As measured, Ru2NpSi2 (I4/mmm) has a = 4.136, c = 9.545 Å (diffraction). When Ru2NpSi2 in I4/mmm is calculated with DFT (PBEsol), the theoretical density is 10.22 g/cm³, the average nearest-neighbour interatomic distance is 2.521 Å, the cell length a is 4.108 Å, the c-axis lattice parameter is 9.536 Å and the avg. NN distance at the Ru site (4 neighbors) is 2.364 Å.
We ran DFT (r2SCAN) on Co2Pt5Ru3Si5 in R3m and found that its theoretical density is 11.07 g/cm³, its average nearest-neighbour interatomic distance is 2.398 Å, its cell length a is 3.868 Å, its c-axis lattice parameter is 53.36 Å and its avg. NN distance at the Ru site (8 neighbors) is 2.544 Å.
When Pd5Sn in C2/m is calculated with DFT (r2SCAN), the theoretical density is 11.50 g/cm³, the average nearest-neighbour interatomic distance is 2.790 Å, the cell length a is 4.852 Å, the cell parameter along the b axis is 8.494 Å, the c-axis lattice parameter is 4.813 Å and the lattice angle β of the conventional cell is 108.6 deg.
We ran DFT (PBEsol) on Cu5NiCoRu3 in P4mm (pressure: 8 GPa) and found that its theoretical density is 10.64 g/cm³, its average nearest-neighbour interatomic distance is 2.479 Å and its average distance from the Cu site to its first coordination shell is 2.651 Å.
When Cu2Ni in Cmmm is calculated with DFT (r2SCAN), the theoretical density is 9.291 g/cm³, the average nearest-neighbour interatomic distance is 2.484 Å, the cell length a is 3.562 Å, the cell parameter along the b axis is 10.59 Å, the c-axis lattice parameter is 3.521 Å and the avg. NN distance at the Cu site (12 neighbors) is 2.503 Å.
When NiNa2S2 in Ibam is calculated with DFT (PBEsol) (remark: not the ground state), the theoretical density is 2.940 g/cm³, the average nearest-neighbour interatomic distance is 2.455 Å, the cell length a is 6.106 Å, the cell parameter along the b axis is 11.27 Å, the c-axis lattice parameter is 5.543 Å and the avg. NN distance at the Ni site (4 neighbors) is 2.227 Å.
When Al3GaN3P in P1 is calculated with DFT (r2SCAN), the theoretical density is 3.670 g/cm³, the average nearest-neighbour interatomic distance is 1.960 Å, the cell length a is 6.260 Å, the cell parameter along the b axis is 6.263 Å and the c-axis lattice parameter is 6.648 Å.
When Ga2O6BrCl in R3m is calculated with hybrid DFT (HSE06), the theoretical density is 3.168 g/cm³, the average nearest-neighbour interatomic distance is 1.757 Å, the cell length a is 5.847 Å and the avg. NN distance at the Ga site (9 neighbors) is 3.035 Å.
We ran DFT (r2SCAN) on CuPdLa2Sb2O2 in P-4m2 and found that its theoretical density is 7.345 g/cm³, its average nearest-neighbour interatomic distance is 2.510 Å, its cell length a is 4.270 Å, its c-axis lattice parameter is 8.970 Å and its avg. NN distance at the Cu site (8 neighbors) is 2.812 Å.
We ran DFT (r2SCAN) on CrNb7 in I4/mmm and found that its theoretical density is 8.492 g/cm³, its average nearest-neighbour interatomic distance is 2.795 Å, its cell length a is 4.591 Å, its c-axis lattice parameter is 13.03 Å and its average distance from the Nb site to its first coordination shell is 2.949 Å.
When ordered TiS1.5Se0.5 in Pm is calculated with r2SCAN+D3(BJ), the theoretical density is 3.785 g/cm³, the average nearest-neighbour interatomic distance is 2.433 Å, the cell length a is 5.815 Å, the cell parameter along the b axis is 3.434 Å, the c-axis lattice parameter is 5.951 Å and the lattice angle β of the conventional cell is 90.08 deg.
When HfNbF6 in Fm-3m is calculated with DFT (r2SCAN), the theoretical density is 4.508 g/cm³ and the cell length a is 8.281 Å.
When Hg2Mg2Sr in I4/mmm is calculated with DFT (PBEsol), the theoretical density is 6.920 g/cm³, the average nearest-neighbour interatomic distance is 2.981 Å, the cell length a is 4.494 Å, the c-axis lattice parameter is 12.77 Å and the avg. NN distance at the Hg site (5 neighbors) is 2.857 Å.
When NiPt2Fe3 in P3m1 is calculated with DFT (r2SCAN), the theoretical density is 12.89 g/cm³, the average nearest-neighbour interatomic distance is 2.583 Å, the cell length a is 2.688 Å, the c-axis lattice parameter is 12.70 Å and the avg. NN distance at the Fe site (12 neighbors) is 2.647 Å.
We ran DFT (r2SCAN) on Cu2MgGeTe4 in Amm2 and found that its theoretical density is 5.319 g/cm³ and its average nearest-neighbour interatomic distance is 2.591 Å.
We ran DFT (r2SCAN) on SnIn2F6 in Fm-3m and found that its theoretical density is 4.766 g/cm³, its average nearest-neighbour interatomic distance is 2.222 Å, its cell length a is 8.637 Å and its avg. NN distance at the In site (12 neighbors) is 3.059 Å.
When C7H3F2Bi in P21/m is calculated with r2SCAN+D3(BJ), the theoretical density is 3.197 g/cm³, the average nearest-neighbour interatomic distance is 1.298 Å, the cell length a is 3.499 Å, the cell parameter along the b axis is 7.535 Å, the c-axis lattice parameter is 13.20 Å and the lattice angle β of the conventional cell is 94.02 deg.
We ran DFT (r2SCAN) on In4GaYN6 in P3 and found that its theoretical density is 6.390 g/cm³, its average nearest-neighbour interatomic distance is 2.088 Å, its cell length a is 6.137 Å, its c-axis lattice parameter is 5.592 Å and its avg. NN distance at the Y site (4 neighbors) is 2.274 Å.
We ran DFT (r2SCAN) on CuAu3Ag2In4Sn2 in C2 and found that its theoretical density is 9.681 g/cm³ and its average nearest-neighbour interatomic distance is 2.727 Å.
We ran DFT (r2SCAN) on Pb3GeSn2 in P3m1 and found that its theoretical density is 7.109 g/cm³, its average nearest-neighbour interatomic distance is 2.816 Å, its cell length a is 4.656 Å, its c-axis lattice parameter is 23.19 Å and its avg. NN distance at the Pb site (4 neighbors) is 2.901 Å.
We ran DFT (PBEsol) on Rh3Co in Pm-3m (+0.75% uniaxial strain along [110]) and found that its theoretical density is 11.79 g/cm³, its average nearest-neighbour interatomic distance is 2.631 Å, its minimum first-shell distance around Rh is 2.631 Å, its largest Rh–ligand distance in the first coordination shell is 2.652 Å and its average transverse strain is -0.187 %.
We ran DFT (r2SCAN) on WCoF6 in R-3 and found that its theoretical density is 5.590 g/cm³, its average nearest-neighbour interatomic distance is 1.969 Å, its cell length a is 5.085 Å, its c-axis lattice parameter is 14.20 Å and its avg. NN distance at the W site (6 neighbors) is 1.960 Å.
When Ti7Si4 in R-3m is calculated with DFT (PBEsol), the theoretical density is 4.438 g/cm³, the average nearest-neighbour interatomic distance is 2.587 Å, the cell length a is 5.333 Å, the c-axis lattice parameter is 20.39 Å and the average distance from the Si site to its first coordination shell is 2.650 Å.
We ran DFT (PBEsol) on PbHgSe2 in P-4m2 and found that its theoretical density is 7.000 g/cm³, its average nearest-neighbour interatomic distance is 2.768 Å, its cell length a is 4.481 Å, its c-axis lattice parameter is 13.37 Å and its avg. NN distance at the Pb site (4 neighbors) is 2.922 Å.